| formula | symmetry | case | theory | bulk modulus [GPa] | measured |
|---|---|---|---|---|---|
| Cu2Ni | I4/mmm | - | r2SCAN | 186 | - |
| Be5MgN4 | P63mc | - | PBE | 191 | - |
| PtTl2Se2 | Pbam | - | r2SCAN | 40 | - |
| Ta2O4ICl | C2/m | - | r²SCAN+rVV10 | 60 | - |
| Pt2Ti7B10 | Cmmm | - | PBE | 235 | - |
| Au4Cu3Pt2Li3 | P4/mmm | - | r2SCAN | 127 | - |
| K2NaAlAs2 | Ibam | - | PBE | 22 | - |
| Ti3AlCN3 | Pm-3m | - | r2SCAN | 280 | - |
| NaOH (sodium hydroxide) | I4/m | - | PBE | 19 | - |
| V4InAlC2 | P-6m2 | - | r2SCAN | 174 | - |
| LiLaAl2B6 | I4/mmm | - | PBE | 117 | - |
| Al3CaLiN4 | I41/a | - | r²SCAN+rVV10 | 137 | - |
| ReWB | C2/m | - | r2SCAN | 370 | - |
| Heusler AlPt2Sc | - | - | PBE | 155 | - |
| Ta2C (tantalum hemicarbide) | Pnnm | - | PBE | 262 | - |
| AuCoO2 | R-3m | - | r²SCAN+rVV10 | 222 | - |
| B2 thorium monotelluride | - | - | r2SCAN | 87 | bulk modulus 102 GPa (high-pressure X-ray diffraction) |
| BeTiAs | P4/nmm | - | r2SCAN | 123 | - |
| AuLaGe | P-6m2 | spin-restricted | r2SCAN | 87 | - |
| Ag2CsAs | I41/amd | - | r2SCAN | 27 | - |
| Na3BaNbO5 | C2/m | - | r²SCAN+rVV10 | 72 | - |
| WCrO3F3 | P1 | - | r²SCAN+U | 32 | - |
| Zr2ZnGa7 | Immm | - | PBE | 87 | - |
| Mg7Gd | Cmcm | - | PBE | 37 | - |